DFT results

crystal & space group & case & expt. & method & remark & theoretical Eg [eV] \\
\hline
SrAg2Al3 & P6/mmm & on the lattice of SrPd2Al3 & - & HISS & - & 0.00 \\
ScLaPt2Al2 & P-3m1, no. 164 & - & - & r2SCAN+SOC & - & 0.00 \\
NbTi5C6 & P-3m1, no. 164 & -1.5% uniaxial strain along [0001] & - & r2SCAN+SOC & - & 0.00 \\
MgZnZrTiN4 & P2/m, no. 10 & - & - & HSE06 & - & 1.79 \\
wulfenite (PbMoO4) & I41/a & - & - & PBEsol & - & 2.53 \\
Cs2PbBrCl2I & Imm2, no. 44 & - & - & HSE06 & - & 3.02 \\
ZrTiLiIn & P4mm & - & - & HSEsol & - & 0.00 \\
BaMgAu2Sn & I-4m2, no. 119 & - & - & WC & - & 0.00 \\
LiRuCl6 & P-1, no. 2 & - & - & HSE06 & - & 1.48 \\
CdZn5S4Te2 & P3m1, no. 156 & on the lattice of MgZn5S4Te2 & - & HSE06 & - & 0.49 \\
InPS3Se & P1 & -3% uniaxial strain along [001] & - & GW (G0W0@HSE06) & - & 3.71 \\
Cu3Ga2Al & P4/mmm, no. 123 & on the lattice of Ni3Ga2Al & - & HSE06 & - & 0.00 \\
tetragonal potassium azide & - & - & - & HISS+SOC & - & 6.07 \\
Ni3Cu & P4/mmm, no. 123 & - & - & HSE06 & - & 0.00 \\
ScAgGa2 & Fm-3m, no. 225 & - & - & MS2 & - & 0.00 \\
Sn3GeS4 & Pm, no. 6 & - & Ge0.25Sn0.75S (Pnma): band gap = 1.27 eV (nanostructure, diffuse reflectance) & DD-r2SCANH & - & 1.23 \\
aluminium niobate & F-43m, no. 216 & - & - & HISS & - & 7.36 \\
InSbTe3 & Cmc21 & - & - & MS1 & doubtful: the gap is so narrow that the bands may be crossed or inverted & 0.14 \\
Mo4GeSn3 & P-6m2, no. 187 & - & - & HISS+SOC & - & 0.00 \\
AuBiOTe & P4/nmm, no. 129 & - & - & HSE06 & - & 0.48 \\
molybdenum dinitride & P-6m2, no. 187 & +2.25% biaxial strain in the (0001) plane, other dimensions held & - & LDA & - & 0.88 \\
CaCuTeF & P4/nmm, no. 129 & - & - & HSE06 & - & 2.67 \\
SrPbSe2 & R-3m, no. 166 & on the lattice of CaPbSe2 & - & HSE12 & - & 2.31 \\
LiHfRhPb & F-43m, no. 216 & - & - & TM & - & 1.25 \\
In2GaAl3As6 & C222, no. 21 & - & - & BEEF-vdW & - & 0.88 \\
Zr3CuZn2 & P4/mmm, no. 123 & - & - & LDA & - & 0.00 \\
Mg2CdZnO4 & I-42m, no. 121 & +2.4% biaxial strain in the (001) plane & - & HSE06 & - & 3.00 \\
ZrV2S2Se4 & C2, no. 5 & - & - & HSE06 & - & 0.00 \\
Cs2KInCl6 & R-3, no. 148 & - & - & TPSSh & - & 4.84 \\
Zr3Zn & Pm-3n, no. 223 & - & - & LDA & - & 0.00 \\
BaSnWO6 & P312, no. 149 & on the lattice of SrSnWO6 & - & DD-RSH-CAM & - & 5.33 \\
PdNiSn4 & P4/mmm & on the lattice of PdAuSn4 & - & HSE06 & - & 0.00 \\